[GGA-PBEsol] B20 NiSi, +2.4% strain along [111], no Poisson relaxation: electronic density of states near the Fermi level (within about 0.2 eV) = 0.346 states/eV per atom, strain energy Es = 5.802 meV/atom, stress along the uniaxial loading direction (positive for tension) = 6.614 GPa
[r²SCAN] Ti5Ta [P-62m] (remark: doubtful: the cell is unstable against strain in DFT): stiffness matrix element C11 = 112.4 GPa, stiffness matrix element C12 = 186.4 GPa, stiffness matrix element C13 = 86.15 GPa, stiffness matrix element C33 = 220.3 GPa, stiffness matrix element C44 = 31.53 GPa
[HSE06] double perovskite Ba₂ScNbO₆ [Fm3̄m], at 8 GPa: computed E_gap = 4.30 eV
[PET-OMAD-S (machine-learned potential)] L12 ZrRh₃ [Pm3̄m]: formation energy per atom = -0.71 eV/atom
[r²SCAN] Ba2CdTeO6 [R-3], +3.6% biaxial strain in the (0001) plane, other dimensions held: minimum optical phonon frequency ω_min at the Γ point (imaginary modes negative) = 66.08 1/cm, ⟨ε∞⟩ = 4.238, long-wavelength index of refraction (isotropic average) = 2.059
[HSE06] RbCO₃ [R3̄c], (112̄0)-plane biaxial strain: -1.2%: computed E_gap = 0.00 eV
[r²SCAN] Ba2AuP [Fm-3m]: formation energy per atom = -1.06 eV/atom
[HSE06] WTi₅C₄Si₂ [P3m1]: electronic density of states near the Fermi level (within about 0.4 eV) = 0.239 states/eV per atom
[MACE-MPA-0 (machine-learned potential)] In₃AlP₂Sb₂ [P3m1] (remark: without LO-TO splitting): maximum zone-center phonon frequency (no LO-TO splitting) = 374 1/cm
[r²SCAN] Hf3TiC2Ge2 [P3m1]: formation energy per atom = -0.90 eV/atom
[HSE06] Mg2Y3Sc [P4/mmm]: electronic density of states near the Fermi level (within about 0.2 eV) = 0.971 states/eV per atom
[GGA-PBEsol] Ba₂LaRuO₆ [P1̄], at 4 GPa (remark: not the ground state): magnetization M = 0.30 Bohr magnetons per atom
[GGA-PBEsol] TiSiC2 [R3m] (remark: doubtful): ⟨ε∞⟩ = 14.22, long-wavelength index of refraction (isotropic average) = 3.771
[r²SCAN] GeO₂ [Pa3̄]: static k value = 17.8 [measured: GeO2 (P42/mnm): static permittivity 14.5 (single crystal, in the basal plane, infrared reflectance)]
[GGA-PBEsol] Ba₄InGa₅Si₂ [Imm2]: volume = 27.8 A^3/atom
[r²SCAN] Li₂CaCl₂Br₂ [Cmmm]: crystallographic density Dx = 2.810 g/cc, average nearest-neighbor distance = 2.739 Å, lattice parameter along the a axis = 7.627 Å, lattice parameter b = 11.14 Å, c-axis lattice parameter = 3.961 Å, average Ca-site bond length (6 nearest neighbors) = 2.786 Å
[HSE12+SOC] CaAg₂Ga₃ [P6/mmm]: computed E_gap = 0.00 eV
[DD-r2SCANH] K3RbGe2As4 [Cm], +2% uniaxial strain along [100], other dimensions held: computed E_gap = 1.98 eV
[GGA-PBEsol] Na₂PbCl₄ [Cmmm]: minimum optical phonon frequency ω_min at the Γ point (imaginary modes negative) = 40.83 1/cm, ⟨ε∞⟩ = 3.111, long-wavelength index of refraction (isotropic average) = 1.764
[HSE06] In₄AsPBi₂ [I4̄], (001)-plane biaxial strain: -0.75%: computed E_gap = 0.00 eV
[HSE06+D3(BJ)] AgBrCl [P21/m], +1% uniaxial strain along [010] (remark: without LO-TO splitting): maximum zone-center phonon frequency (no LO-TO splitting) = 242 1/cm
[r²SCAN] LaBi₂O₄Br [P4/mmm]: minimum optical phonon frequency ω_min at the Γ point (imaginary modes negative) = 53.08 1/cm, ⟨ε∞⟩ = 5.465, long-wavelength index of refraction (isotropic average) = 2.338, Δn (ne − no) = -0.209
[GGA-PBEsol] NaSe [P1̄] (remark: without LO-TO splitting): maximum zone-center phonon frequency (no LO-TO splitting) = 218 1/cm
[r²SCAN] Ga₂AlN₃ [Cmc2₁]: lattice parameter along the a axis = 9.469 Å, lattice parameter b = 5.464 Å, c-axis lattice parameter = 5.123 Å, crystallographic density Dx = 5.223 g/cc, average nearest-neighbor distance = 1.905 Å
[GFN1-xTB (tight binding)] GeSi₈C [R3m], at 16 GPa: volume = 17.6 A^3/atom
[LDA (VWN)] Sc3ZrCu2 [P4/mmm], +2.4% biaxial strain in the (001) plane, other dimensions held: electronic density of states near the Fermi level (within about 0.2 eV) = 0.997 states/eV per atom
[r²SCAN] CaLaCd₂ [Fm3̄m]: λ = 0.525, conduction-electron mean free path at 300 K = 5.152 nm
[BEEF-vdW] Ta₂Mo₃VC₃ [P3m1]: electronic density of states near the Fermi level (within about 0.2 eV) = 0.480 states/eV per atom
[r²SCAN] RbPtO6I [P312], +1.6% biaxial strain in the (11-20) plane: computed E_gap = 2.52 eV
[HSE06] Ti6Mo2Cu3Ni [I4mm]: formation energy per atom = -0.08 eV/atom
[r²SCAN] Na₂PbHgCl₆ [R3], -0.75% [11̄00] uniaxial strain (remark: without LO-TO splitting): maximum zone-center phonon frequency (no LO-TO splitting) = 240 1/cm
[TM] Sc₉Hf₂Zr [Immm]: electronic density of states near the Fermi level (within about 0.4 eV) = 1.576 states/eV per atom